DFT results

Compound, Space group, Case, Method, Remark, Highest zone-center phonon [cm⁻¹], expt.
NbRu₃, No. 194, fixed VRu₃ cell, SevenNet-l3i5 (machine-learned potential), without LO-TO splitting, 260, -
CaSc2Ni3, P4/mmm, -, GGA-PBEsol, without LO-TO splitting, 265, -
Hf₄CN, No. 65, -, PET-OMAD-S (machine-learned potential), without LO-TO splitting, 623, -
Nb3C2, P4/mbm, on the lattice of Nb3B2, HSE, without LO-TO splitting, 529, -
Y2ZrAs3, I4/mmm, -, GGA-PBEsol, without LO-TO splitting, 230, -
ordered Al₀.₅Ga₁.₅Se₃, No. 1, -, HSE, without LO-TO splitting, 405, -
gamma-indium(II) selenide, -, -, PBEsol+D3, without LO-TO splitting, 234, "highest zone-centre phonon = 227 cm⁻¹ (gamma (layered), Raman)"
MgAcSiBr, No. 166, -, r2SCAN+D3(BJ), without LO-TO splitting, 329, -
Pt₅Ag₃, No. 65, -, r²SCAN, without LO-TO splitting, 198, -
PdPt2As2, R-3m, on the lattice of PdPt2Sb2, r²SCAN, without LO-TO splitting, 176, -
NbMoSi4, P4/mmm, -, SevenNet-0 (machine-learned potential), without LO-TO splitting, 330, -
FeCr₂S₄ (iron thiochromite), No. 12, at p = 12 GPa, GGA-PBEsol, without LO-TO splitting, 486, "FeCr2S4 (cubic spinel, Fd-3m) at ambient pressure: highest zone-centre phonon = 380 cm⁻¹ (single crystal, FIR reflectivity)"
BaBi2Al2O7, R32, +0.75% biaxial strain in the (0001) plane, GGA-PBEsol, without LO-TO splitting, 924, -
rock-salt tantalum(IV) carbide, No. 225, -, GGA-PBEsol, without LO-TO splitting, 561, -
MgZn₂WAs₄, No. 121, -, r²SCAN, without LO-TO splitting, 272, -
GeC2N2S2, P-1, -, r2SCAN+rVV10, without LO-TO splitting, 2117, -
CaPtGe, No. 194, -, MACE-MPA-0 (machine-learned potential), without LO-TO splitting, 195, -
TaIrGe, No. 216, (110)-plane biaxial strain: -1%, GGA-PBEsol, without LO-TO splitting, 217, -
Lu₂SnN, No. 166, -, SevenNet-l3i5 (machine-learned potential), without LO-TO splitting, 341, -
Sr₂Ag₃, No. 71, -, GGA-PBEsol, without LO-TO splitting, 150, -
MgHgTe2, I-42d, -, PET-OMat-S (machine-learned potential), without LO-TO splitting, 243, -
TaNbRu4Co2, I4/mmm, -, r²SCAN, without LO-TO splitting, 248, -
Rb₄MgP₂, No. 166, -, LDA, without LO-TO splitting, 471, -
1T-Li₂NiO₂, -, -, CHGNet 0.3.0 (machine-learned potential), without LO-TO splitting, 486, -